LDA gives Ti2AlC MAX phase in P63/mmc (at 5 GPa) a cell volume per atom of 13 Å³/atom.
MS2 gives GaBAs2 in P-4m2 (+1% biaxial strain in the (001) plane) a cell volume per atom of 18 Å³/atom.
PET-OMAD-S (machine-learned potential) gives bcc Ba (at a pressure of 4.5 GPa) a cell volume per atom of 41 Å³/atom. Experiment gives Ba (Im-3m) at ambient pressure a volume of 62.50 Å³/atom (5 K, diffraction).
PBE gives CuAu-ordered AlGaAs2 in P-4m2 a cell volume per atom of 24 Å³/atom.
PBEsol predicts that PdRh in P4/mmm has a cell volume per atom of 14 Å³/atom.
r2SCAN gives Hf2Ge in I4/mcm (-1.2% biaxial strain in the (001) plane) a cell volume per atom of 19 Å³/atom.
rigid-ion Morse (force field) gives MgO in Fm-3m, cubic (+1% isotropic strain within the (110) plane) a cell volume per atom of 10 Å³/atom. Experiment gives unstrained MgO (Fm-3m) a volume of 9.34 Å³/atom (300 K, diffraction).
LDA predicts that defect chalcopyrite CdIn<sub>2</sub>Se<sub>4</sub> has a cell volume per atom of 27 Å³/atom.
PET-OMAD-S (machine-learned potential) gives antifluorite Rb<sub>2</sub>Te in Fm-3m, cubic a cell volume per atom of 50 Å³/atom.
GFN1-xTB (tight binding) gives GaAl<sub>2</sub>P<sub>2</sub>As in I-4m2, tetragonal a cell volume per atom of 22 Å³/atom.
PBE predicts that D022 NbAl<sub>3</sub> (uniaxial strain ∥ [110]: +1%) has a cell volume per atom of 16 Å³/atom.
Stillinger-Weber (force field) gives zinc-blende CdTe a cell volume per atom of 34 Å³/atom. In experiments on it, the volume is 34.01 Å³/atom (diffraction).
PET-OMAD-S (machine-learned potential) predicts that AlB2-type ZrB<sub>2</sub> has a cell volume per atom of 10 Å³/atom. Measurements on ZrB2 (P6/mmm) find a volume of 10.18 Å³/atom (diffraction).
MEAM (force field) predicts that fcc Ir in Fm-3m has a cell volume per atom of 14 Å³/atom. When it is measured, the volume is 14.15 Å³/atom (diffraction).
revTPSS gives Li<sub>2</sub>AgIn in F-43m, cubic a cell volume per atom of 17 Å³/atom. Experiment gives Li2AgIn (F-43m) a volume of 17.74 Å³/atom (diffraction).
LDA gives rock-salt TiB in Fm-3m, cubic a cell volume per atom of 11 Å³/atom. Measurements on TiB (Pnma) find a volume of 10.67 Å³/atom (diffraction).
PBEsol predicts that GaSb-I has a cell volume per atom of 29 Å³/atom.
PBEsol gives CaAl2Si2-type BaCd<sub>2</sub>As<sub>2</sub> a cell volume per atom of 27 Å³/atom.
PET-MAD-S 1.6+D3(BJ) (machine-learned potential) gives NaCl-type SrTe (uniaxial strain ∥ [001]: -1%) a cell volume per atom of 36 Å³/atom.
LDA gives NiCl in Fm-3m, cubic (remark: doubtful) a cell volume per atom of 13 Å³/atom.
PET-OMat-S (machine-learned potential) predicts that rock-salt BaS in Fm-3m, cubic has a cell volume per atom of 34 Å³/atom. Experimentally, it has a volume of 32.58 Å³/atom (diffraction).
r2SCAN predicts that Cu3Au-type ScPt<sub>3</sub> has a cell volume per atom of 16 Å³/atom. Experiment gives ScPt3 (Pm-3m) a volume of 15.50 Å³/atom (diffraction).
PBEsol predicts that TiNbCAs in P4/mmm, tetragonal has a cell volume per atom of 14 Å³/atom.
WC predicts that fluorite CdF<sub>2</sub> (at a pressure of 6 GPa) has a cell volume per atom of 12 Å³/atom. Experiment gives CdF2 (Fm-3m) at ambient pressure a volume of 13.03 Å³/atom (diffraction).
CHGNet 0.3.0 (machine-learned potential) gives antiperovskite Sc3InN in Pm-3m a cell volume per atom of 18 Å³/atom. As measured, it has a volume of 17.60 Å³/atom (diffraction).
PET-OMat-S (machine-learned potential) gives face-centered cubic Pt (at a pressure of 6 GPa) a cell volume per atom of 15 Å³/atom. When Pt (Fm-3m) at ambient pressure is measured, the volume is 15.08 Å³/atom (diffraction).
PET-OMAD-S (machine-learned potential) gives fcc Ag (at a pressure of 9 GPa) a cell volume per atom of 16 Å³/atom. As measured, Ag (Fm-3m) at ambient pressure has a volume of 16.87 Å³/atom (diffraction).
LDA gives Ni3InN in Pm-3m a cell volume per atom of 11 Å³/atom.
PBEsol gives LiAg in P4/nmm (2 + 2 superlattice) a cell volume per atom of 16 Å³/atom. In experiments on LiAg (Pm-3m), the volume is 15.90 Å³/atom (diffraction).
PBE+D3(BJ) gives antifluorite Li2Se in Fm-3m (+2% biaxial strain in the (111) plane) a cell volume per atom of 17 Å³/atom. As measured, unstrained Li2Se (Fm-3m) has a volume of 18.05 Å³/atom (diffraction).
PBEsol predicts that Ba3Al3Si2GeH3 in R3 has a cell volume per atom of 20 Å³/atom.
Stillinger-Weber (force field) gives ordered ZnS<sub>0.5</sub>Te<sub>0.5</sub> in P3m1, trigonal a cell volume per atom of 24 Å³/atom.